When Ba2TeSe (R-3m) is calculated with HSE06, the calculated band gap is 2.39 eV.

When AlAsS4 (I-4) is calculated with r2SCAN+rVV10, the electron DOS mass mde is 0.69 m_e, the effective density of states in the conduction band at room temperature is 1.4e+19 per cm³, the E_CB2 − E_CB1 is 1.80 eV, the hole effective mass mp* is 1.6 m_e, the effective hole mass for density of states calculations is 4.6 m_e and the effective valence band density of states (300 K) is 2.5e+20 per cm³.

In experiments on MnKAs (P4/nmm), the ordered moment is 4.03 μB (powder, for Mn, 14 K, neutron diffraction). We ran r2SCAN+rVV10 on MnKAs (P4/nmm) and found that its highest spin moment in any atom-centred sphere is 4.06 μ_B.

When ZrY3K3Te8 (R-3m) is calculated with r2SCAN+rVV10, the K 3p electron count per atom (filled states) is 6.0, the potassium 3p band centre (filled states only, valence band top at zero) is -13.97 eV, the Y 4d electron count per atom (filled states) is 1.8, the Zr 4d electron count per atom (filled states) is 2.6, the Te 5s electron count per atom (filled states) is 1.7 and the tellurium 5s band centre (filled states only, valence band top at zero) is -10.35 eV.

We ran r2SCAN on Ni2Co4La3 (C2/m) and found that its B0 is 85 GPa.

When CdCaCl4 (P2/m) is calculated with r2SCAN+rVV10, the effective mass mn* for electrons 10° away from the a axis is 0.43 m_e, the me*[010] is 0.44 m_e and the conduction-band effective mass at 10° from the normal to the (001) plane is 0.73 m_e.

When RhIr2Pt (P4mm) is calculated with r2SCAN, the small-sphere absorption in water over the 400–700 nm range is 7.2 μm²/μm³ and the small-sphere absorption in water over the 700–1350 nm range is 1.5 μm²/μm³.

When Tc2Ba3NaO9 (P-3m1) is calculated with HSE06, the calculated minimum direct band gap is 0.70 eV.

When Zn2CuLa (Cmcm) is calculated with r2SCAN, the bare intraband plasma frequency ħω_p is 3.58 eV, the minimum unscreened ħω_p over polarizations is 3.26 eV, the lowest plasmon energy is 12.57 eV, the plasmonic quality factor −ε1/ε2 at 633 nm is 0.13, the fraction of incident sunlight absorbed by an opaque specimen is 37 % and the visible light transmittance of a 10 nm film is 17 %.

We ran r2SCAN+U on RbCr4O8 (I4/m) and found that its ρλ figure of merit along the worst transport axis is 137 ×10⁻¹⁶ Ω m² and its transport spin polarisation is 100 %.

When NdAl3B4O12 (C2/c) is calculated with r2SCAN, the B/G is 2.27, the longitudinal sound velocity is 8.71 km/s, the shear-wave speed cs is 4.59 km/s, the Debye sound velocity vD is 5.14 km/s, the Debye temperature (ΘD) is 730 K and the glass limit of κ_lat is 2.3 W/mK.

When Mg3Ca2Ba (P4/mmm) is calculated with r2SCAN, the small-sphere absorption in water over the 400–700 nm range is 34 μm²/μm³ and the small-sphere absorption in water over the 700–1350 nm range is 8.4 μm²/μm³.

We ran r2SCAN on WTaHf (Imma) and found that its B0 is 196 GPa.

When PuHgI3 (P-1) is calculated with r2SCAN+rVV10, the Bader volume averaged over Hg sites is 42.7 Å^3, the Bader volume averaged over Pu sites is 22.7 Å^3 and the Bader volume averaged over I sites is 50.1 Å^3.

When Ti3Ni7As4 (C2/m) is calculated with r2SCAN, the small-sphere absorption in water over the 400–700 nm range is 13 μm²/μm³ and the small-sphere absorption in water over the 700–1350 nm range is 4.3 μm²/μm³.

We ran HSE06 on Pb2Cu2Br7 (C2/m) and found that its calculated band gap is 1.21 eV.

We ran r2SCAN+U on WFeO3F2 (Cmcm) and found that its me* is 2.00 m_e.

We ran r2SCAN+rVV10 on UH2I2Cl2 (C2/m) and found that its V/N is 30.2 Å3/atom.

We ran r2SCAN on Y2PdZn (P4/mmm) and found that its energy width ΔE of the hyperbolic window is 0.00 eV and its mean imaginary dielectric constant ε₂ due to interband transitions at wavelengths of 800 to 2500 nm is 23.

When Cd5O4(OH)2 (P-3m1) is calculated with r2SCAN+rVV10, the Bader volume averaged over Cd sites is 13.8 Å^3, the Bader volume averaged over O sites is 13.1 Å^3 and the Bader volume averaged over H sites is 2.4 Å^3.

We ran r2SCAN+U+rVV10 on Ni2Tl3F7 (Cmmm) and found that its conduction-band mass along the layers is 0.48 m_e, its electron DOS mass mde is 0.62 m_e, its effective density of states in the conduction band at room temperature is 1.2e+19 per cm³, its CB1–CB2 separation within the CBM spin channel is 0.05 eV, its hole effective mass mp* is 1.1 m_e and its in-plane hole mass is 0.76 m_e.

We ran r2SCAN+U+rVV10 shifted to the HSE06 gap on Tl2GaCrCl6 (P-1) and found that its principal index of refraction at λ = 589 nm with vibration direction 23° from c is 3.04, its principal refractive index at 589 nm (36° from a) is 3.48 and its 589 nm refractive index along an indicatrix axis inclined at 10° to b is 3.53.

When SnNi10P3 (P-3m1) is calculated with r2SCAN, the G-modulus is 59.4 GPa, the Young's modulus (Y) is 163 GPa, the Poisson coefficient is 0.37, the density ρ is 8.33 g cm⁻³, the hydrostatic bulk modulus is 206 GPa and the universal anisotropy index A^U is 0.15.

We ran HSE06 on Lu2Ca2CSb2 (I4/mmm) and found that its calculated band gap is 0.00 eV.